First-principles data

Compound  Space group  Case  Theory  Remark  Result  observed
W₄Ta₇Mo₅  #215  -  LDA  doubtful: it includes the strain energy of another functional's geometry  ΔE_mix vs. Fm3̄m WMo₃ and Fm3̄m WTa₃ -122.3 meV atom⁻¹  -
SrIn₂P₂  #166  (112̄0) surface, 8.2 Å thin film  r2SCAN+D3(BJ)-ATM  -  calculated minimum direct band gap 0.790 eV  -
4H-silver iodide  #186  2D slab, 3 monolayers  LDA  -  calculated minimum direct band gap 1.495 eV  bulk AgI (wurtzite, P63mc): band gap = 2.8 eV (300 K)
Ag₂B₂S₃Se  #5  tellurium at the sulfur position (Te_S) (site 2 of 2), site fraction 1/12  mBEEF  doubtful: it includes the strain energy of another functional's geometry  ΔE_sub 1.2 eV  -
BaMgAuGa₂  #44  (100) surface, 8.9 Å thin film  r²SCAN  -  calculated energy gap 0.0 eV  -
SrGaSiH  #156  -  r²SCAN  -  a 4.166 Å; lattice constant c 4.988 Å; mass per unit volume 4.130 g cm⁻³  a = 4.188, c = 5.003 Å (diffraction)
K₁₀PdPtAg₂O₄  #139  -  SCAN  doubtful: it includes the strain energy of another functional's geometry  E_f -0.8 eV per atom  -
La₃IrPd₂Sn₃  #189  neutral tin self-interstitial (Snᵢ), periodic cell with 27 atoms  HSE06  -  electronic DOS in a window of about ±0.4 eV centered on the Fermi energy 0.244 states/eV per atom  -
InAl₂Sb₃  #9  (010) surface, 20.0 Å thin film  r²SCAN  -  specific surface energy 0.6 J/m²  -
MoVC2  P-3m1  -  PET-OMat-S (machine-learned potential)  -  modulus of rigidity (Hill average) 183.8 GPa; Young's modulus (Voigt–Reuss–Hill average) 458.9 GPa; second-order elastic constant C11 486.1 GPa; second-order elastic constant C12 141.1 GPa; second-order elastic constant C13 224.2 GPa; second-order elastic constant C33 638.7 GPa  -
HfNi8  I4/mmm  -  HSE06  -  calculated energy gap 0.0 eV  -
Sc5Pd2Au  I4/mcm  neutral Pd-on-Sc antisite (12-fold site), 32-atom cell  r²SCAN  -  electronic DOS in a window of about ±0.4 eV centered on the Fermi energy 0.965 states/eV per atom  -
WMo₃S₆Te₂  #156  iron at the molybdenum position (Fe_Mo) (site 1 of 3), site fraction 1/9  vdW-DF2  -  total magnetization of the cell 2 μ_B; max. atomic spin moment ms 1.348 μ_B  -
Sc₂HfIr₂  #164  -  TPSS  -  electronic DOS in a window of about ±0.4 eV centered on the Fermi energy 0.613 states/eV per atom  -
Ra₂Sn  #225  (111) surface, 14.7 Å thin film  PET-MAD-S 1.6 (machine-learned potential)  -  specific surface energy 0.3 J/m²  -
Ge₂BiSb₃Te₈  #6  2D slab, 2 monolayers  rev-vdW-DF2  -  calculated energy gap 0.0 eV  -
ScBi₃S₆  #148  arsenic at the sulfur position (As_S) (site 2 of 2), site fraction 1/24  HSE06  doubtful  calculated highest occupied to lowest unoccupied eigenvalue gap 0.991 eV  -
Rh₂Ni₃  #71  (001) surface, 6.4 Å thin film  WC  -  total magnetic moment per atom 0.7 Bohr magnetons per atom  -
Cs2NbClI5  I4mm  F substituting for Cl, 1 in 4  PBEsol  -  electronic DOS in a window of about ±0.4 eV centered on the Fermi energy 0.721 states/eV per atom  -
CaRhNiSi2  I-4m2  (100) surface, 7.9 Å film  HSE06  doubtful: it includes the strain energy of another functional's geometry  specific surface energy 1.5 J/m²  -
CsCl-type GdCu  -  (110) surface, 7.3 Å thin film  r²SCAN  -  E_vac − EF 3.2 eV  -
CoAg₂Al₂  #160  (112̄0) surface, 7.0 Å thin film  HSE06  -  E_vac − EF 4.3 eV  -
Zr₄NiAg  #124  (101) surface, 8.2 Å thin film  EAM (force field)  -  specific surface energy 1.6 J/m²  -
YInSe₃  #160  -  HISS  -  calculated energy gap 1.9 eV  -
Nb₃MoRu  #63  -  r²SCAN  -  mean atomic volume 17 Å³ per atom  -
HfGe  Cmcm  (110) surface, 10.4 Å film  r²SCAN  -  ⟨dNN⟩ 2.666 Å; film thickness t from the outermost nuclear positions 8.857 Å; shortest nearest-neighbor distance 2.635 Å  -
NiCuZnAl  P4mm  neutral Zn vacancy, 32-atom cell, from the pure elements  HSE06  doubtful: it includes the strain energy of another functional's geometry  E_form 1.5 eV  -
Fe₂CoNi₃  #65  (100) surface, 6.9 Å thin film  PBEsol  -  electronic DOS in a window of about ±0.2 eV centered on the Fermi energy 0.940 states/eV per atom; max. atomic spin moment ms 2.936 μ_B  -
Na2CdSiS4  I-42m  -  PBEsol  -  mh* (harmonic average over directions) 1.094 m0  -
In₂GeTe  #122  (110) surface, 9.0 Å thin film  HISS  -  calculated energy gap 1.5 eV  -
Pt₃Ni₇  #12  -  PBEsol  without LO-TO splitting  highest-frequency Γ mode without LO–TO splitting 264 cm⁻¹  -
In4GaP4As  Imm2  (100) surface, 4.1 Å film  r²SCAN  -  specific surface energy 0.6 J/m²  -